[PET-MAD-S 1.6+D3(BJ) (machine-learned potential)] Ga2AlAs3 in C222: lowest ω_opt(Γ) (< 0 if imaginary) = 76.88 cm^-1, orientation-averaged phonon thermal conductivity at 300 K = 29.65 W/m·K, Tr(κL)/3 at 300 K with zero isotopic mass variance = 30.08 W/m·K
[AM05] rhombohedral CaHfSb₂ in R3m, #160: elastic tensor component C13 = 49.45 GPa, elastic tensor component C33 = 96.27 GPa, elastic tensor component C44 = 39.07 GPa, VRH Poisson's ratio = 0.304, polycrystalline P-wave velocity = 3.719 km/s, transverse elastic wave velocity in the polycrystal = 1.971 km/s
[optB88-vdW] tetragonal K₃NaSe₂ in P-4m2, #115: E_f = -1.27 eV atom⁻¹
[hybrid DFT (HSE06)] orthorhombic Rb₄BiAsSb₄ in Fmm2, #42: theoretical bandgap energy = 0.57 eV
[DFT (r2SCAN)] hexagonal AuGa in P6₃/mmc, #194, in the unit cell of AuSn: in-plane ρ0 × λ (⊥ c) = 10.37 10⁻¹⁶ Ω m², out-of-plane (c-axis) ρλ product = 10.85 10⁻¹⁶ Ω m²
[RS-DDH] zinc-blende BP in F-43m, +1.5% shear strain between [001] and [110]: theoretical bandgap energy = 1.79 eV; vs experimental value: unstrained BP (F-43m): band gap = 2.1 eV
[PET-OMat-S (machine-learned potential)] orthorhombic LaLiZn₂Al in Imm2, #44 (remark: without LO-TO splitting): highest Γ-point phonon frequency = 408 cm^-1
[rVV10] InAlGa2TeSe3 in Cm, +1.6% biaxial strain in the (100) plane (remark: without LO-TO splitting): highest Γ-point phonon frequency = 344 cm^-1
[r2SCAN+rVV10] cubic aluminum niobate in F-43m, #216: theoretical bandgap energy = 5.50 eV
[DFT (LDA)] tetragonal CaTiPd₂ in P4/mmm, #123 (remark: doubtful): avg. Fermi velocity vF = 3.119 10⁵ m/s
[HSE03] rhombohedral CsLaSe₂ in R-3m, #166: theoretical bandgap energy = 2.74 eV
[DFT-PBEsol] hexagonal Na₂Be₂SbAs in P-6m2, #187, m/n superlattice, m = 1, n = 1: conduction-band effective mass = 0.46 m_0
[DFT (r2SCAN)] tetragonal ZrGa₂Si in P4/mmm, #123 (remark: doubtful: it relaxed to a cell whose proportions differ from the given one's by over 8%): theoretical bandgap energy = 0.00 eV
[hybrid DFT (HSE06)] monoclinic Ca₆S₅Se in C2/m, #12, uniaxial strain ε = -3% along [100]: theoretical bandgap energy = 3.13 eV
[DFT (r2SCAN)] La2NbAsO8 in I-4m2, +2% biaxial strain in the (100) plane: volume = 16.2 Å3/atom
[DFT-PBEsol] Fe2Co3Pt in P4mm (remark: doubtful: it relaxed to a cell whose proportions differ from the given one's by over 8%): volume = 11.6 Å3/atom